DFT results

DD-RSH-CAM predicts that Ca3MgO4 [Cmmm] (-0.8% uniaxial strain along [001]) has a calculated minimum direct band gap of 7.381 eV.
rVV10+SOC gives MgRaPH [P3m1, No. 156] (under biaxial strain of +1% in the (0001) plane) a calculated minimum direct band gap of 2.164 eV.
PBEsol+D3(BJ) gives AlN [F-43m] (-0.5% uniaxial strain along [111]) a calculated minimum direct band gap of 4.164 eV. Experimentally, AlN (F-43m) has a smallest direct gap of 5.93 eV (film, spectroscopic ellipsometry).
DFT-HSE06 gives In2ScBN4 [C2/m, No. 12] a calculated minimum direct band gap of 1.389 eV.